First-principles data

[r2SCAN] tetragonal copper monoxide (#131), substitutional Ge on the O site (GeO), 1 of 16 replaced: substitution energy = 3.0 eV
[PBEsol+DMFT] monoclinic intermetallic NiPdAl2 (#4): calculated band gap = 0.0 eV
[r2SCAN] orthorhombic indium gallium nitride InGa3N4 (#25), neutral Ga-on-In antisite (GaIn), 32 atoms per supercell: calculated widest gap near the Fermi level = 1.362 eV, calculated gap between filled and empty levels = 1.362 eV; vs expt.: InGa3N4 (alloy, P63mc): band gap 2.55 eV (film, 105 nm, 295 K, optical transmission)
[r2SCAN] orthorhombic zirconium palladium arsenide ZrPd7As2 (#69): lattice constant a = 5.755 Å, lattice constant b = 5.759 Å, lattice constant c = 19.91 Å